First-principles data

Y2Te3 [#12] by r2SCAN+rVV10 shifted to the HSE06 gap -> static refractive index n(0) 2.86, clamped-ion dielectric permittivity ε(∞) 8.20, real refractive index (589 nm) 3.55, optical anisotropy Δn in the long-wavelength limit 0.045, birefringence at a wavelength of 589 nm 0.135, E_onset (direct absorption, α = 1/μm) 2.16 eV
Ba2AgAuSb2 [P-6m2] by r2SCAN+rVV10 -> modulus of rigidity (G) 30.6 GPa, Young's modulus E 76.2 GPa, Poisson ratio 0.24, crystallographic density Dx 7.38 g/cc, bulk modulus 46.8 GPa, elastic anisotropy (universal index) 0.31
Zr2TiGa2 [#71] by r2SCAN -> max. atomic-sphere spin moment ms 0.63 μB
Mn2IrGa [#123] by r2SCAN -> average QTAIM atomic volume of Mn 11.3 Å3, average QTAIM atomic volume of Ir 20.6 Å3, average QTAIM atomic volume of Ga 12.9 Å3
Tl3NpSb2Se6 [#12] by r2SCAN+rVV10 -> cell volume per atom 28.9 Å³/atom
ScPO4 [#63] by r2SCAN -> calculated E_gap 4.00 eV; vs experimental value: ScPO4 (I41/amd): optical gap = 7.5 eV (powder, exciton peak in VUV luminescence excitation spectrum)
Na3In3CrBr8 [#12] by r2SCAN+U+rVV10 -> effective density of states for holes at T = 300 K 1.4e+20 cm^-3, energy separation to the next valence band of the same spin 0.25 eV, energy offset to the valence-band maximum of the other spin channel 0.32 eV
Pd9ZnBi2 [P4/mmm] by r2SCAN -> Pd 4d electron count per atom (filled states) 9.4, palladium 4d band centre (filled states only, Fermi level at zero) -2.59 eV, Zn 3d electron count per atom (filled states) 10, zinc 3d band centre (filled states only, Fermi level at zero) -6.86 eV, Bi 6s electron count per atom (filled states) 1.7, bismuth 6s band centre (filled states only, Fermi level at zero) -11.19 eV
CoNi2Pt9 [#123] by r2SCAN -> cell volume per atom 14.4 Å³/atom
Mg2Ag3Au3 [Immm] by r2SCAN -> Fermi-level DOS projected onto Ag 4d orbitals (per eV per Ag atom) 0.032, Fermi-level DOS projected onto Au 5d orbitals (per eV per Au atom) 0.058
Ba2InSn6 [#164] by r2SCAN -> Re(ε) at 633 nm -3.5, absorptive part ε2 of the complex permittivity for 633 nm light 20
Ba2Ag4Sn3Sb [#115] by r2SCAN -> calculated E_gap 0.00 eV
NaLiNpS3 [#11] by r2SCAN -> Np 6d electron count per atom (filled states) 2.3, Np 5f electron count per atom (filled states) 3.9, DOS-weighted average of E − E_VBM over occupied Np 5f states -0.72 eV, S 3p electron count per atom (filled states) 4.7, DOS-weighted average of E − E_VBM over occupied S 3p states -1.88 eV
Zr3Ir2Zn [#51] by r2SCAN -> resistivity × MFP, worst axis 33.6 ×10⁻¹⁶ Ω m²
MoO(PO4) [P-1] by r2SCAN+U -> cell volume per atom 12.8 Å³/atom; vs experimental value: MoO(PO4) (Cc): volume = 12.23 Å³/atom (300 K, diffraction)
Au3Sn2Bi [P21/m] by r2SCAN -> average QTAIM atomic volume of Au 24.8 Å3, average QTAIM atomic volume of Sn 21.3 Å3, average QTAIM atomic volume of Bi 26.3 Å3